Simulation summary

With DFT (LDA), we obtain for a (010) slab of InGa3N2As2 (space group Cm) (thickness t = 5.4 Å) a theoretical minimum direct energy gap of 0.712 eV. Calculations on a (11-20) slab of CsAgSnCl6 (space group P312) (thickness t = 10.2 Å) with HSEsol yield a theoretical minimum direct energy gap of 2.643 eV. Calculations on a (11-20) slab of Cd2Zn2S3Te (space group R3m) (thickness t = 10.1 Å) with DFT-HSE06 yield a theoretical minimum direct energy gap of 2.132 eV. With DFT-HSE06, we obtain for a (100) slab of BaZnO2 (barium zinc oxide) (space group Pna21) (thickness t = 12.6 Å) a theoretical minimum direct energy gap of 2.958 eV. Calculations on a (110)-oriented film of TiRhAs (film thickness ~8 Å, plane indexed on the ordered lattice, Sb replacing the outermost As atoms) with HSE03 yield a theoretical minimum direct energy gap of 0.263 eV. With DFT-HSE06, we obtain for Ca2CdO3 (space group P-3m1) a theoretical minimum direct energy gap of 4.145 eV. With DFT-HSE06, we obtain for a (001) slab of ordered Ge0.4Si0.6 (space group C2/c) (H-terminated 9.3 Å slab) a theoretical minimum direct energy gap of 2.520 eV. With DFT-HSE06, we obtain for SrPbSe2 (space group R-3m) a theoretical minimum direct energy gap of 2.137 eV. With DFT-HSE06, we obtain for a (100) slab of Ca2SnS4 (space group Pbam) (thickness t = 7.0 Å) a theoretical minimum direct energy gap of 2.042 eV. With DFT-HSE06, we obtain for a (11-20) film of KScSe2 (about 14 Å thick (on the ordered crystal's own axes), with Cs for the outermost K) a theoretical minimum direct energy gap of 2.422 eV. Experimentally, bulk PbO (P4/nmm) has a smallest direct gap of 2.84 eV (300 K, optical absorption). Calculations on a (010) slab of PbO (plumbous oxide) (space group P212121) (thickness t = 8.2 Å) with DFT-HSE06 yield a theoretical minimum direct energy gap of 3.060 eV. Calculations on a (010) slab of MgHgZnS3 (space group Imm2) (thickness t = 8.0 Å) with SCAN yield a theoretical minimum direct energy gap of 1.858 eV. With DFT-HSE06, we obtain for Mg2CdTe3 (space group Cc) a theoretical minimum direct energy gap of 2.646 eV. With HISS, we obtain for the (001) surface of Ag4TeO5 (space group I4/m) (3.9 Å film) a theoretical minimum direct energy gap of 2.375 eV. With DFT-r2SCAN, we obtain for a (110) slab of Pb3Se2Te (space group P2/m) (thickness t = 7.6 Å) a theoretical minimum direct energy gap of 1.059 eV. Measurements on bulk Bi2Te3 (R-3m) find a smallest direct gap of 0.18 eV. With DFT-HSE06, we obtain for a freestanding sheet of rhombohedral dibismuth tritelluride (N = 3 layers) a theoretical minimum direct energy gap of 0.932 eV.